DFT results

## monoclinic MgZn5S5Se (Cm, #8), neutral Zn monovacancy (V_Zn) (site 1 of 5), calculated in a cell of 36 atoms
r2SCAN+rVV10 results
computed largest energy gap near the Fermi level: 2.238 eV
computed gap between the highest occupied and lowest unoccupied levels: 0.000 eV

## K3NaFe2O8 (P-3m1), Os substituting for Fe, 1 in 4
sX-LDA results
computed largest energy gap near the Fermi level: 0.977 eV
computed gap between the highest occupied and lowest unoccupied levels: 0.350 eV
total spin moment per cell: 8 μ_B
largest on-site spin moment: 3.389 μ_B

## Sc2In2GaN5 (Immm), neutral F interstitial, 30-atom cell
hybrid DFT (HSE06) results
computed largest energy gap near the Fermi level: 1.184 eV
computed gap between the highest occupied and lowest unoccupied levels: 0.000 eV

## monoclinic AgZnGaTe3 (Cm, #8), Pb atom occupying a Ga lattice site (Pb_Ga), 16.7% Pb doping
r2SCAN+SOC results
computed largest energy gap near the Fermi level: 0.327 eV
computed gap between the highest occupied and lowest unoccupied levels: 0.000 eV

## monoclinic ordered Ga0.75Al0.25P0.5Sb0.5 (C2, #5), neutral Al monovacancy (V_Al), calculated in a cell of 32 atoms
DFT (PBEsol) results
computed largest energy gap near the Fermi level: 0.431 eV
computed gap between the highest occupied and lowest unoccupied levels: 0.000 eV

## Ba4N2FBr (R-3m)
GW (G₀W₀@r2SCAN) results
computed largest energy gap near the Fermi level: 1.832 eV
computed gap between the highest occupied and lowest unoccupied levels: 1.832 eV

## chalcopyrite ZnSnAs2 (I-42d, #122), W atom occupying a Zn lattice site (W_Zn), substituted fraction x = 1/8
CAM-B3LYP results
computed largest energy gap near the Fermi level: 2.002 eV
computed gap between the highest occupied and lowest unoccupied levels: 2.002 eV
measured: undoped ZnSnAs2 (I-42d): band gap = 0.7 eV (polycrystal, thermal gap from Arrhenius slope of high-temperature conductivity)

## monoclinic B3Si (C2/m, #12), Hg atom occupying a B lattice site (Hg_B) (site 4 of 4), substituted fraction x = 1/48
hybrid DFT (HSE06) results
remark: doubtful: the cells may be in different spin or electronic states, so their differences needn't come from the stated change
computed largest energy gap near the Fermi level: 0.660 eV
computed gap between the highest occupied and lowest unoccupied levels: 0.000 eV
measured: undoped B3Si (Imma): band gap = 2.0 eV (diffuse reflectance)